r2SCAN+U predicts that Mn3Fe2O6 (space group C2/m, No. 12) has an energy of formation of -1.79 eV per atom.

r2SCAN predicts that U3Rh2AuZn3 (space group P-62m, No. 189) has a largest atomic moment of 2.17 μB, a magnetisation of 0.00 T, a size of the spin polarisation at Fermi level of 0.0 % and a lead of parallel spins over the best other order of -11 meV per magnetic atom.

HSE06 gives LuSc3N4 (space group Pm-3m, No. 221) a calculated least direct gap of 0.81 eV.

r2SCAN predicts that Lu4Zr3O12 (space group R3, No. 146) has a density of 8.08 g/cm³, an energy above competing phases of 18 meV/atom and a cohesive energy of 7.41 eV/atom.

r2SCAN gives TiS (space group P-6m2, No. 187) a volume of 14.9 Å³ per atom. Measurements on TiS (R-3m) find a volume of 14.86 Å³/atom (diffraction).

r2SCAN predicts that PbReO3 (space group Imma, No. 74) has a largest altermagnetic splitting of 0.27 eV, a mean altermagnetic splitting of 0.053 eV and a lead of the best altermagnetic order over the best other of 124.6 meV per magnetic atom.

r2SCAN gives PbTcO3 (space group Fd-3m) a density of 8.41 g/cm³, a cohesive energy of 5.00 eV/atom and a states at Fermi level of 0.20 per eV per atom.

r2SCAN gives BaCuP (space group P63/mmc) a shear modulus of 41 GPa and a Young's modulus of 100 GPa.

r2SCAN+U predicts that LiCoCrO3 (space group C2/m, No. 12) has a density of 5.10 g/cm³ and an energy above competing phases of 22 meV/atom.

HSE06 gives La2(CN2)NI (space group Cmmm, No. 65) a calculated band gap of 2.50 eV.

HSE06 predicts that Ag2CdI4 (space group I-42m) has a calculated band gap of 2.83 eV.

r2SCAN+rVV10 gives Cs7Cu2Cl11 (space group Pmm2, No. 25) an energy of formation of -1.85 eV per atom.

r2SCAN+rVV10 predicts that AgBiCdO4 (space group P2/m, No. 10) (spin-restricted) has a shear modulus of 19.7 GPa and a Young's modulus of 54.5 GPa.

r2SCAN gives Hf2CS MAX phase (space group P63/mmc) a density of 11.20 g/cm³, an energy above competing phases of -45 meV/atom, a cohesive energy of 7.31 eV/atom and a states at Fermi level of 0.14 per eV per atom.

r2SCAN+rVV10 gives EuBiThO5 (space group P4/nmm, No. 129) a density of 9.06 g/cm³, a cohesive energy of 6.20 eV/atom and a states at Fermi level of 0.07 per eV per atom.

HSE06 gives LiI (space group Fm-3m, No. 225) a volume of 27.0 Å³ per atom. Measurements on it find a volume of 27.00 Å³/atom (diffraction).

r2SCAN+rVV10 predicts that Na2Si(BO3)2 (space group R-3m, No. 166) has a volume of 9.2 Å³ per atom.

r2SCAN gives Na2ICl (space group P3m1, No. 156) an energy of formation of -1.74 eV per atom.

r2SCAN predicts that Ca2CoNiGe4 (space group Amm2, No. 38) has an energy of formation of -0.49 eV per atom.

PBE predicts that the CrB-type SrSi(010) surface has a surface energy of 0.40 J/m².

r2SCAN+rVV10 predicts that K3NaMnO3I2 (space group C2/m, No. 12) has a largest atomic moment of 2.41 μB, a magnetisation of 0.00 T and a lead of parallel spins over the best other order of -158.5 meV per magnetic atom.

r2SCAN+U gives KVTcO5 (space group P21/m) a density of 3.92 g/cm³.

r2SCAN predicts that Ag6Mg3F10 (space group Cmmm) has an energy of formation of -2.25 eV per atom.

PBE predicts that CeNi5Si3 (space group Cmcm, No. 63) has a largest atomic moment of 0.55 μB, a magnetisation of 0.07 T, a size of the spin polarisation at Fermi level of 47 % and a lead of parallel spins over the best other order of 2 meV per magnetic atom.